With optB86b-vdW, we obtain for Pb3Si (R3m) a volume of 36.1 Å3/atom. With PET-MAD-S 1.6 (machine-learned potential), we obtain for Sc2AlInN4 (Cmmm) a volume of 10.9 Å3/atom. Calculations on RbBa4Sb3O (I4/mcm) with GGA-PBEsol yield a volume of 36.2 Å3/atom. With GGA-PBE, we obtain for ZnHgCdSe3 (P3m1) a volume of 28.0 Å3/atom. With PET-MAD-S 1.6 (machine-learned potential), we obtain for AlIn3P2N2 (Imm2) a volume of 19.0 Å3/atom. With GGA-PBE, we obtain for PbGe9 (Imm2) a volume of 25.6 Å3/atom. Calculations on GeC (germanium carbide) (Pnnm) with GFN1-xTB (tight binding) yield a volume of 12.8 Å3/atom. Calculations on ReSSe (P6_3mc) with rev-vdW-DF2 yield a volume of 18.7 Å3/atom. With GGA-PBE, we obtain for YSc2InN4 (I-4m2) a volume of 12.9 Å3/atom. With GGA-PBE, we obtain for Ga3CoHo2 (P6_3/mmc) a volume of 18.1 Å3/atom. Calculations on Cr2F5 (dichromium pentafluoride) (C2/c) (uniaxially strained by -2.25% along [010]) with GGA-PBE yield a volume of 13.1 Å3/atom. Experimentally, unstrained Cr2F5 (C2/c) has a volume of 12.87 Å³/atom (diffraction). With GGA-PBE, we obtain for NbTa3C4 (Pmmm) a volume of 11.2 Å3/atom. Calculations on 3R-tantalum(IV) selenide (R3m) with r2SCAN+D3(BJ) yield a volume of 22.1 Å3/atom. In experiments on TaSe2 (P63/mmc), the volume is 21.58 Å³/atom (diffraction). Calculations on Bi2SnMg (R3m) with PET-MAD-S 1.6 (machine-learned potential) yield a volume of 37.4 Å3/atom. Calculations on wurtzite ZnS (P63mc) (+1% biaxial strain in the (0001) plane) with PET-MAD-S 1.6 (machine-learned potential) yield a volume of 19.9 Å3/atom. Experiment gives unstrained ZnS (P63mc) a volume of 19.81 Å³/atom (diffraction). With GGA-PBE, we obtain for SiSn (R3m) a volume of 28.2 Å3/atom. With r²SCAN, we obtain for Co7Zr4Ge6 (Im-3m) a volume of 14.1 Å3/atom. Calculations on LiFeNbO4 (Imma) (-2.4% uniaxial strain along [100]) with PET-OMat-S (machine-learned potential) yield a volume of 11.9 Å3/atom. With PET-MAD-S 1.6 (machine-learned potential), we obtain for CsCl-type AuMg (under 15 GPa pressure) a volume of 15.4 Å3/atom. In experiments on AuMg (Pm-3m) at ambient pressure, the volume is 17.48 Å³/atom (diffraction). With GGA-PBE, we obtain for ZnCdSe2 (Pmc2_1) a volume of 26.6 Å3/atom. With rev-vdW-DF2, we obtain for β-gallium mononitride (+1% isotropic strain within the (110) plane) a volume of 12.0 Å3/atom. Experimentally, unstrained GaN (P63mc) has a volume of 11.52 Å³/atom (diffraction). Calculations on monoclinic elemental selenium (P2_1/c) (-1.5% isotropic strain within the (001) plane) with r2SCAN+D3(BJ) yield a volume of 29.9 Å3/atom. In experiments on unstrained Se (P21/c), the volume is 29.81 Å³/atom (299 K, diffraction). Calculations on Al2Zr5C3 (R-3m) (-3% isotropic strain within the (0001) plane) with SevenNet-l3i5 (machine-learned potential) yield a volume of 16.1 Å3/atom. Calculations on Cd2STe (R-3m) with GGA-PBE yield a volume of 24.3 Å3/atom.